{"formula": "gallium aluminum antimonide (Ga7AlSb8)", "sg": "F-43m, cubic", "xc": "r2SCAN+rVV10", "formation energy [eV/atom]": -0.21}
{"formula": "magnesium orthosilicate (Mg2SiO4)", "sg": "Cmc21, orthorhombic", "case": "(130) slab", "xc": "DFT (r2SCAN)", "IP [eV]": 5.56}
{"formula": "Sr-Zn compound SrZn5", "sg": "Pnma, orthorhombic", "xc": "DFT (r2SCAN)", "phonon-limited resistivity at 300 K along the most conductive direction (r2SCAN) [uOhm cm]": 34.98}
{"formula": "sodium yttrium iridium oxide (NaYIrO4)", "sg": "Amm2, orthorhombic", "xc": "DFT (r2SCAN)", "G [GPa]": 65, "Young modulus [GPa]": 167}
{"formula": "Gd3WO6(BO3)", "sg": "P63", "xc": "hybrid DFT (HSE06)", "computed minimum direct band gap [eV]": 4.90, "computed band gap including spin-orbit coupling [eV]": 4.78}
{"formula": "GaTa4Te4Se4", "sg": "F-43m, cubic", "xc": "r2SCAN, for the best-conducting or the mean polarisation", "lowest plasmon energy ħω_p (highest-conductivity or averaged polarization) [eV]": 0.36}
{"formula": "lithium metaarsenate (LiAsO3)", "sg": "R3c, rhombohedral", "case": "nonmagnetic calculation", "xc": "hybrid DFT (HSE06)", "V/N [A^3/atom]": 8.4, "expt.": "LiAsO3 (R-3): volume = 9.48 Å³/atom (diffraction)"}
{"formula": "erbium nickel phosphide (ErNi2P2)", "sg": "I4/mmm, tetragonal", "case": "(116) slab, nonmagnetic calculation", "xc": "DFT (r2SCAN)", "work function [eV]": 3.94}
{"formula": "Y-Cu-Bi compound Y5Cu2Bi", "sg": "I4/mcm, tetragonal", "case": "(102) slab", "xc": "DFT (r2SCAN)", "surface energy γ [J m⁻²]": 1.08}
{"formula": "Cr3MoO6", "sg": "R3", "xc": "r2SCAN+U", "formation energy [eV/atom]": -2.25}
{"formula": "Tb3P2S", "sg": "Immm, orthorhombic", "xc": "DFT (r2SCAN)", "λep⟨(ħω)²⟩ in r²SCAN, including any correction for spin–orbit coupling [meV²]": 136, "logarithmic average phonon frequency ω_log [meV]": 19.5}
{"formula": "LaNiCd", "sg": "Cmcm", "xc": "Meep, on r2SCAN", "extinction ratio of the wire grid at 248 nm [dB]": 17.6, "wire-grid polarizer transmittance at 248 nm [%]": 45}
{"formula": "SnS2O6F2", "sg": "P21/c, monoclinic", "xc": "r2SCAN+rVV10", "bulk elastic modulus [GPa]": 20}
{"formula": "Mg2Cu3Be", "sg": "P63/mmc", "xc": "anisotropic Eliashberg theory in r2SCAN", "anisotropic Eliashberg Tc (r2SCAN, with any spin-orbit correction) [K]": 0.0}
{"formula": "TiSBr", "sg": "Pmmn", "xc": "r2SCAN+D4, from the optical spectrum", "ħω_p (Drude) [eV]": 1.53}
{"formula": "Tl2Cu2ZrTe4", "sg": "C222", "xc": "perturbation theory (r2SCAN)", "ε∞ (AMSET input)": 10.6}
{"formula": "cuspidine-type Gd4Ga2O9", "xc": "hybrid DFT (HSE06)", "computed minimum direct band gap [eV]": 5.22, "crystallographic density Dx [g/cm^3]": 6.95, "decomposition energy (negative if stable) [meV atom⁻¹]": 15}
{"formula": "palladium selenide (Pd2Se3)", "sg": "Pmmn, orthorhombic", "xc": "hybrid DFT (HSE06)", "computed minimum direct band gap [eV]": 1.02}
{"formula": "lutetium aluminum carbide (LuAl3C3)", "sg": "P63/mmc, hexagonal", "xc": "r2SCAN+rVV10", "formation energy [eV/atom]": -0.49}
{"formula": "manganese iron oxide (Mn2FeO5)", "sg": "Cmcm, orthorhombic", "xc": "r2SCAN+rVV10", "formation energy [eV/atom]": -1.94}
{"formula": "Ca-Cu-Sn compound Ca3Cu4Sn4", "sg": "Immm, orthorhombic", "xc": "DFT (r2SCAN)", "formation energy [eV/atom]": -0.39}
{"formula": "Sm2O2S", "sg": "P-3m1", "xc": "TASK", "remark": "4f levels left out", "computed direct–fundamental bandgap difference (TASK) [eV]": 0.68}
{"formula": "Li-Sn compound Li4Sn3", "sg": "Immm, orthorhombic", "case": "(110) slab", "xc": "DFT (r2SCAN)", "surface energy γ [J m⁻²]": 0.46}
{"formula": "thallium scandium sulfide (TlSc4S3)", "sg": "P63/mmc, hexagonal", "xc": "Ziman's formula (on r2SCAN's electron-phonon coupling, with PBEsol's spin-orbit correction)", "phonon-limited TCR at 300 K [% per K]": 0.370}
{"formula": "Mn-Co-Al compound MnCo5Al4", "sg": "P4/mmm, tetragonal", "case": "(103) slab", "xc": "DFT (r2SCAN)", "surface energy γ [J m⁻²]": 2.50}
{"formula": "Tb4GeSi3", "sg": "Pmm2, orthorhombic", "case": "(001) slab", "xc": "DFT (r2SCAN)", "surface energy γ [J m⁻²]": 1.04}
{"formula": "nickel vanadium sulfide (NiV4S8)", "sg": "C2/m, monoclinic", "xc": "DFT (r2SCAN)", "formation energy [eV/atom]": -1.03}
{"formula": "Pd-Au compound Pd4Au", "sg": "I4/m, tetragonal", "case": "start: r²SCAN", "xc": "G0W0@r2SCAN", "inelastic lifetime τ of 2 eV electrons in the G0W0 approximation [fs]": 6.9, "G0W0 electron inelastic scattering length at 2 eV [nm]": 9.0, "G0W0 quasiparticle lifetime of holes 2 eV below the Fermi level [fs]": 1.6, "G0W0 hole inelastic mean free path at 2 eV [nm]": 0.5, "G0W0 electron inelastic scattering length at 5 eV [nm]": 2.97}
{"formula": "Sm2CoMnO6", "sg": "P21/c", "xc": "r2SCAN+U", "V/N [A^3/atom]": 11.4}
{"formula": "indium molybdenum oxide (In2MoO6)", "sg": "P321, trigonal", "xc": "r2SCANh", "V/N [A^3/atom]": 12.1}
{"formula": "barium uranium nitride (Ba4UN4)", "sg": "C2/m, monoclinic", "xc": "DFT (r2SCAN)", "formation energy [eV/atom]": -1.04}
{"formula": "BaHf(BO3)2", "sg": "R-3c", "xc": "Boltzmann equation in the hybrid HSE06", "coherence fraction κC/κL at 300 K (HSE06, BTE) [%]": 13.20, "phonon ⟨Γ/ω⟩ at 300 K (HSE06, BTE) [%]": 3.24}